First-principles data

compound & symmetry & case & functional & remark & result & expt. \\
\hline
rock-salt GaP & Fm-3m & - & PET-OMAD-S (machine-learned potential) & - & average volume per atom 16.5 Å³ per atom & GaP (F-43m): volume = 20.24 Å³/atom (diffraction) \\
NbTe$_{4}$W & P2/m & - & rVV10 & - & average volume per atom 27.4 Å³ per atom & - \\
ordered LaBr$_{2}$I$_{0.5}$Cl$_{0.5}$ & Amm2 & - & evGW0@r²SCAN & - & computed bandgap 5.35 eV & - \\
LiNaPbSe$_{4}$Zn & Pc & - & vdW-DF3-opt2 & - & formation energy per atom -0.64 eV/atom & - \\
InN$_{4}$Sc$_{2}$Y & P4mm & +1.5% biaxial strain in the (001) plane & PET-OMAD-S+D3(BJ) (machine-learned potential) & - & strain-induced change in total energy 6.410 meV/atom; avg. in-plane stress (+ = tension) 5.441 GPa & - \\
CuH$_{6}$IrK$_{2}$ & P-3m1 & +0.5% biaxial strain in the (0001) plane & MACE-MPA-0+D3(BJ) (machine-learned potential) & - & lowest zone-center optical phonon frequency (negative if imaginary) -64.38 cm^-1 & - \\
MgCu2GeTe4 & I-42m & at 6 GPa & DFT (r2SCAN) & - & average volume per atom 25.8 Å³ per atom & - \\
ordered Mg$_{0.25}$Cd$_{0.5}$Zn$_{0.25}$O & Imma & - & MACE-MPA-0 (machine-learned potential) & - & average volume per atom 11.7 Å³ per atom & - \\
Pb$_{3}$Se$_{2}$Sn$_{2}$Te$_{3}$ & R3m & - & PET-OMat-S (machine-learned potential) & without LO-TO splitting & highest-frequency Γ mode without LO–TO splitting 147 cm^-1 & - \\
AlF$_{6}$Ni & C2/m & - & rVV10 & - & formation energy per atom -2.61 eV/atom & - \\
SeTa$_{2}$ & P4/nmm & - & HSE06+D3(BJ) & without LO-TO splitting & highest-frequency Γ mode without LO–TO splitting 234 cm^-1 & - \\
ordered Cd$_{0.25}$Zn$_{0.75}$S$_{0.5}$Se$_{0.5}$ & Amm2 & - & OFR2 & - & m$_{h}$* (harmonic average over directions) 0.337 m_e & - \\
Au$_{2}$CuIn$_{2}$Sb & P-4m2 & - & hybrid DFT (HSE06) & - & average volume per atom 22.7 Å³ per atom & - \\
InO$_{6}$RuSr$_{2}$ & Fm-3m & - & DFT (r2SCAN) & not the ground state & total magnetic moment per atom 0.30 Bohr magnetons per atom & - \\
ZnHfO3 & R3c & - & DFT (r2SCAN) & - & ε(0) 27.9 & - \\
LaSe$_{2}$ & Immm & - & DFT-PBEsol & doubtful & ε(0) 15.8 & - \\
BrNTh & P4/nmm & -1% biaxial strain in the (001) plane & PET-OMat-S (machine-learned potential) & doubtful: it relaxed to a cell whose proportions differ from the given one's by over 8%; without LO-TO splitting & highest-frequency Γ mode without LO–TO splitting 590 cm^-1 & - \\
F$_{2}$Mn$_{2}$OSr$_{2}$Te$_{2}$ & I4/mmm & - & PBEsol+DMFT & - & largest paramagnetic-state d-shell local moment at long times 4.790 μ_B; highest instantaneous on-site magnetic moment of the d electrons 4.812 μ_B & - \\
Br$_{5}$GaRb$_{4}$ & I4 & on the lattice of K4GaBr5 & hybrid DFT (HSE06) & - & mean NN distance 3.151 Å; mean distance d$_{avg}$ of the 6 nearest atoms from the Rb site 3.343 Å & - \\
F$_{6}$MoSr & P312 & +1.6% biaxial strain in the (11-20) plane, other dimensions held & AM05 & - & total magnetic moment per atom 0.25 Bohr magnetons per atom & - \\
HfZr2Se5S & Cm & - & HSE06+D3 & - & computed bandgap 1.16 eV & - \\
AsBaLi$_{2}$P & I4mm & - & optB86b-vdW & - & computed bandgap 0.22 eV & - \\
ordered Mg$_{0.2}$Zn$_{0.8}$Se$_{0.6}$Te$_{0.4}$ & R3m & -1% biaxial strain in the (0001) plane & hybrid DFT (HSE06) & - & average volume per atom 25.9 Å³ per atom & - \\
Al2Ga2SbAs3 & Pmm2 & - & DFT (r2SCAN) & - & average volume per atom 24.3 Å³ per atom & - \\